Simulation summary

potassium niobium oxide (KNbO3) (Pm-3m, #221) was studied in AFQMC, where its volume equals 13 Å³ per atom. When KNbO3 (P4mm) is measured, the volume is 12.98 Å³/atom (diffraction). Within HSE06, ScCuAl4Ge2 (R-3m, #166) is found to have a volume of 18 Å³ per atom. BaSrLaTaO6 (Cm, #8) was studied in PBEsol, where its volume equals 15 Å³ per atom. Sn2HfCl8 (C2/m, #12) was studied in rev-vdW-DF2, where its volume equals 29 Å³ per atom. Within PBEsol, SrCaN4 (C2, #5) (under an applied pressure of 2 GPa) is found to have a volume of 13 Å³ per atom. Within r2SCAN, LaScPtNiZn4 (Amm2, #38) is found to have a volume of 18 Å³ per atom. MgCd3Zn2S6 (P3m1, #156) (under biaxial strain of -3% in the (11-20) plane) was studied in PBEsol, where its volume equals 22 Å³ per atom. Within PET-MAD-S 1.6 (machine-learned potential), Ag5Si (Amm2, #38) (+3% axial strain in the [100] direction) is found to have a volume of 17 Å³ per atom.